Computed values

Sn3GeSi12 in Cm, No. 8, Sn-site Ga (next to 3 Si and 1 Sn), 1 in every 9 substituted by r²SCAN+SOC (remark: doubtful: the average over energy may be far from the value at the Fermi level itself, and can even change the other way) -> density of states within about 0.4 eV of the Fermi level 0.057 states/eV per atom
TaW2MoS8 in P1, No. 1, neutral antisite S on the W sublattice (site 1 of 2), calculated in a cell of 24 atoms by rVV10 -> density of states within about 0.4 eV of the Fermi level 0.197 states/eV per atom
HfCo6Si6 in P6/mmm, No. 191 by HSE06 -> density of states within about 0.4 eV of the Fermi level 0.320 states/eV per atom
NbW3Se7Te in P3m1, No. 156, neutral Se monovacancy (site 4 of 7), calculated in a cell of 48 atoms by HSE06 -> density of states within about 0.4 eV of the Fermi level 0.101 states/eV per atom
La2Pd4Sb3As in P-4m2, No. 115, neutral Pd monovacancy (site 2 of 3), calculated in a cell of 30 atoms by PBEsol -> density of states within about 0.4 eV of the Fermi level 0.408 states/eV per atom
CaPd2Sn in P63/mmc, neutral Pd vacancy, 32-atom cell by r2SCAN -> density of states within about 0.4 eV of the Fermi level 0.482 states/eV per atom
AuCu5Sn4 in P1, neutral Cu vacancy (next to 4 Cu and 6 Sn), 30-atom cell by r2SCAN -> density of states within about 0.4 eV of the Fermi level 0.316 states/eV per atom
La8Sb5Te in I-4, No. 82, neutral Sb monovacancy (site 1 of 2), calculated in a cell of 28 atoms by HSE06 -> density of states within about 0.4 eV of the Fermi level 0.851 states/eV per atom
FeCo2Pt3Ni2 in P4mm, No. 99 by optPBE-vdW -> density of states within about 0.4 eV of the Fermi level 1.280 states/eV per atom, spin polarisation near the Fermi level -45.13 %, largest spin moment on one atom 2.729 μB
NbRhCu4 in F-43m, No. 216, neutral Cu monovacancy, calculated in a cell of 24 atoms by SG4 -> density of states within about 0.4 eV of the Fermi level 0.448 states/eV per atom
Fe2PtB2 in P4/mbm, No. 127 by r²SCAN+SOC -> density of states within about 0.4 eV of the Fermi level 0.591 states/eV per atom, largest spin moment on one atom 2.710 μB, largest orbital moment on one atom, in size 0.047 μB
Mn8InCo15Si8 in F-43m, No. 216 by HSEsol -> density of states within about 0.4 eV of the Fermi level 0.177 states/eV per atom, spin polarisation near the Fermi level 68.96 %, largest spin moment on one atom 3.571 μB
HfTiTe4 in P-3m1, No. 164, neutral Hf monovacancy, calculated in a cell of 36 atoms by rev-vdW-DF2 -> density of states within about 0.4 eV of the Fermi level 0.568 states/eV per atom
1T-NbSe2 in P-3m1, Sr substituting for Nb, 1 in 9 by HSEsol -> density of states within about 0.4 eV of the Fermi level 0.377 states/eV per atom
W3Si5C8 in Pm, No. 6, C-site P (site 7 of 8), 1 in every 16 substituted by r2SCAN -> density of states within about 0.4 eV of the Fermi level 0.311 states/eV per atom
Sr2Au3Ga in Pmm2, No. 25 by HSE06 -> density of states within about 0.4 eV of the Fermi level 0.452 states/eV per atom
BaTiPt in P4/nmm, Ag substituting for Pt, 1 in 8 by r2SCAN -> density of states within about 0.4 eV of the Fermi level 1.087 states/eV per atom
Sc3BC3 in P4/mmm, No. 123, neutral C monovacancy (next to 6 Sc), calculated in a cell of 28 atoms by HSE03 -> density of states within about 0.4 eV of the Fermi level 0.247 states/eV per atom
WTi2VC4 in R-3m, No. 166 by PBEsol -> density of states within about 0.4 eV of the Fermi level 0.365 states/eV per atom
TaCu3Zn2 in P4/mmm, No. 123, neutral Zn monovacancy, calculated in a cell of 24 atoms by SG4 -> density of states within about 0.4 eV of the Fermi level 0.479 states/eV per atom
BaPtN in P42/mmc, No. 131 by HSEsol -> density of states within about 0.4 eV of the Fermi level 0.229 states/eV per atom
Hf2WTiC4 in R3m, No. 160, neutral antisite Ti on the W sublattice, calculated in a cell of 32 atoms by HSE06 -> density of states within about 0.4 eV of the Fermi level 0.171 states/eV per atom
Zr4Mo4SiGe3 in Pm, No. 6 by r²SCAN+SOC -> density of states within about 0.4 eV of the Fermi level 0.437 states/eV per atom
HfMoCN in P31m, No. 157 by LDA -> density of states within about 0.4 eV of the Fermi level 0.437 states/eV per atom
FeIr2 in C2/c, No. 15, neutral Ir monovacancy (next to 4 Fe and 8 Ir), calculated in a cell of 48 atoms by r2SCAN -> density of states within about 0.4 eV of the Fermi level 0.955 states/eV per atom, spin polarisation near the Fermi level 0.32 %, net spin moment of the cell 0.656 μB, largest spin moment on one atom 3.243 μB
YIrBi in P31m, Sc substituting for Y, 1 in 9 by vdW-DF3-opt1 -> density of states within about 0.4 eV of the Fermi level 0.490 states/eV per atom
Cu2Sb-type manganese aluminum germanide by HSE06 -> density of states within about 0.4 eV of the Fermi level 0.298 states/eV per atom, spin polarisation near the Fermi level -18.44 %, largest spin moment on one atom 3.848 μB [measured: ordered moment = 1.4 μB (powder, for Mn, neutron diffraction)]
CaPt4Al6 in P-6m2, No. 187, Al-site Ge (5-fold site), 1 in every 18 substituted by r2SCAN -> density of states within about 0.4 eV of the Fermi level 0.336 states/eV per atom
W2Ag2CuAl3 in P4mm, No. 99, W-site Ti (next to 4 Ag, 4 Al and 4 Cu), 1 in every 8 substituted by LDA -> density of states within about 0.4 eV of the Fermi level 0.646 states/eV per atom
ScPt3Al2 in P63/mmc, No. 194 by GAM -> density of states within about 0.4 eV of the Fermi level 0.349 states/eV per atom
Sc5S7 in C2/m, No. 12, neutral Sc monovacancy (site 1 of 3), calculated in a cell of 36 atoms by MGGAC -> density of states within about 0.4 eV of the Fermi level 0.005 states/eV per atom
silver gallium telluride in R3m, No. 160, Te-site Sb (next to 1 Ag and 3 Ga), 1 in every 14 substituted by LDA -> density of states within about 0.4 eV of the Fermi level 0.225 states/eV per atom